| Crystal | Space group | System | Method | Result | experimental value |
|---|---|---|---|---|---|
| monoclinic SnPtTe4 | P2/m | - | DFT (PBE) | density of states N(E) averaged over approximately EF ± 0.2 eV 0.369 states/eV per atom | - |
| tetragonal SnCd2Se3 | I4/mmm | +1.2% equibiaxial strain in (100) | DFT (PBE) | density of states N(E) averaged over approximately EF ± 0.2 eV 0.193 states/eV per atom; total energy per atom referenced to zero strain 1.916 meV atom⁻¹; average of the two in-plane principal stresses (tension taken as positive) 1.071 GPa | - |
| hexagonal molybdenum monophosphide | P63/mmc | initial structure: NiAs type | LDA (VWN) | density of states N(E) averaged over approximately EF ± 0.2 eV 0.427 states/eV per atom; mean Fermi velocity ⟨vF⟩ 5.936 10⁵ m/s | - |
| 2H-silver nickel oxide | P63/mmc | constrained to the AuNiO2 lattice | r2SCAN meta-GGA | density of states N(E) averaged over approximately EF ± 0.2 eV 0.398 states/eV per atom; DOS spin polarization near EF 100 %; max. atomic spin moment ms 0.967 Bohr magnetons | unstrained AgNiO2 (2H hexagonal, charge-ordered sqrt3 x sqrt3 cell, P6322): ordered moment = 1.522 μB (for Ni, 4 K, neutron powder diffraction) |
| monoclinic Ag4CuInSn2 | Pm | -1% equibiaxial strain in (010) | TPSS | density of states N(E) averaged over approximately EF ± 0.2 eV 0.302 states/eV per atom | - |
| Cu | I4/mmm | - | DFT (PBEsol) | density of states N(E) averaged over approximately EF ± 0.2 eV 0.305 states/eV per atom; mean Fermi velocity ⟨vF⟩ 10.88 10⁵ m/s | - |
| orthorhombic HfTi3N4 | Cmmm | - | vdW-DF-C09 | density of states N(E) averaged over approximately EF ± 0.2 eV 0.407 states/eV per atom | - |
| cubic elemental bismuth | Fm-3m | - | DFT (PBE) | density of states N(E) averaged over approximately EF ± 0.2 eV 0.749 states/eV per atom; mean Fermi velocity ⟨vF⟩ 12.13 10⁵ m/s | - |
| hcp Mg | P63/mmc | +1.5% uniaxial strain along [11-20] | DFT (PBEsol) | density of states N(E) averaged over approximately EF ± 0.2 eV 0.422 states/eV per atom; uniaxial tensile stress (negative in compression) -0.153 GPa | - |
| hexagonal IrCu | P-6m2 | - | DFT-LDA | density of states N(E) averaged over approximately EF ± 0.2 eV 1.198 states/eV per atom; mean Fermi velocity ⟨vF⟩ 3.014 10⁵ m/s | - |
| orthorhombic VRuO4 | Cmmm | - | DFT (PBEsol) | density of states N(E) averaged over approximately EF ± 0.2 eV 0.589 states/eV per atom | - |
| monoclinic Ti3IrSi4 | Pm | uniaxially strained by -1.5% along [100] | DFT (PBEsol) | density of states N(E) averaged over approximately EF ± 0.2 eV 0.604 states/eV per atom | - |